## body-centered cubic Au
MS2 results
atomic volume: 17.0 Å3/atom
lab value: Au (Fm-3m): volume 16.96 Å³/atom (diffraction)

## InTlP₂ (R3m), -2% equibiaxial strain in (112̄0)
DFT (PBE) results
strain-induced change in total energy: 7.399 meV/atom
mean in-plane stress σ∥ (positive = tensile): -2.199 GPa